Calculated properties

CsRb3P2Br10 (space group Pmm2), on the lattice of CsRb3P2Cl10 | DD-PBE0 | calculated bandgap: 3.66 eV
CH5NS2 (space group Pc), at 4 GPa | HSEsol | calculated bandgap: 2.11 eV
tetragonal GdNbO4 | HSE | calculated bandgap: 5.48 eV [measured: GdNbO4 (monoclinic fergusonite, C2/c): band gap = 4.93 eV (powder, UV-vis diffuse reflectance)]
In3GaAs3P (space group Cm, No. 8) | LDA | calculated bandgap: 0.00 eV
CBr4 (space group I-42m, No. 121), under 2 GPa | HISS+SOC | calculated bandgap: 4.32 eV
Ag2ZnSiSSe3 (space group Cm, No. 8) | WC | calculated bandgap: 0.41 eV
ZnGaF5 (space group Immm, No. 71), uniaxial strain ε = +1.5% along [100] | r²SCAN | calculated bandgap: 4.74 eV
Ag6Si (space group R-3m, No. 166) | HSEsol | calculated bandgap: 0.00 eV
Fe7Al2 (space group P-3m1, No. 164), under 10 GPa | OFR2 | calculated bandgap: 0.00 eV
K2AgCl (space group Cmcm, No. 63), +6.75% [001]/[100] shear strain | r²SCAN | calculated bandgap: 0.00 eV
Ta3W3Ti2 (space group Immm, No. 71), under 16 GPa | HSE | calculated bandgap: 0.00 eV
ordered Mg0.25Hg0.75Se (space group Pc, No. 7), uniaxial strain ε = +1% along [001] | HSE | calculated bandgap: 0.59 eV
POBr3 (space group Pmn21), on the lattice of POCl3 | r2SCAN+D4 | calculated bandgap: 3.76 eV
Gd9ZnGa2 (space group Cmmm, No. 65) | HSE | calculated bandgap: 0.00 eV
ZrSn2S2Se4 (space group Cm, No. 8) | HSE06+D3 | calculated bandgap: 1.01 eV
CaGa4O7 (space group C2/c, No. 15), uniaxial strain ε = +0.8% along [100] | GLLB-SC | calculated bandgap: 5.36 eV
Ag4Zn5Al (space group P4/mmm, No. 123) | HSE | calculated bandgap: 0.00 eV
Ba3Hf2S7 (space group I4/mmm, No. 139), +1.2% [110]/[001] shear strain | B3LYP | calculated bandgap: 1.93 eV
SrAgZn (space group P-62m, No. 189) | HSE | calculated bandgap: 0.00 eV
AgIn2Cl7 (space group R-3m, No. 166) | GGA-PBEsol | calculated bandgap: 0.00 eV
Ti3HfCN3 (space group P4/mmm), +3% uniaxial strain along [110] | HSE | calculated bandgap: 0.00 eV
FeAlSn (space group I4mm, No. 107), same cell size and shape as FeAlGe | PBEsol+DMFT | calculated bandgap: 0.00 eV
Ta2Pt9Ni (space group P4/mmm) | HISS | calculated bandgap: 0.00 eV
SeOI2 (space group Pmmn) | GW (G0W0@HSE06) | calculated bandgap: 2.19 eV
Co2Sb3 (space group R-3c, No. 167) | LDA | calculated bandgap: 0.00 eV
Bi3AsS2Te4 (space group R3m), on the lattice of Bi3SbS2Te4 | HSE06+D3(BJ) | calculated bandgap: 0.58 eV
TaV3Co4Ge4 (space group Cc, No. 9) | HSE | calculated bandgap: 0.00 eV
NbRu2Li (space group Fm-3m, No. 225), same cell size and shape as NbRu2Zn | HSE | calculated bandgap: 0.00 eV
Ta4VB6 (space group Cmmm, No. 65) | rev-vdW-DF2 | calculated bandgap: 0.00 eV
C4H4N8O2 (space group P21/c, No. 14), under 1.5 GPa | MGGAC | calculated bandgap: 2.57 eV
Cr5Ge (space group Cmmm, No. 65) | HSE | calculated bandgap: 0.00 eV
Ti2TaV3C4 (space group P-3m1, No. 164) | HISS (remark: doubtful: the cell isn't fully relaxed) | calculated bandgap: 0.00 eV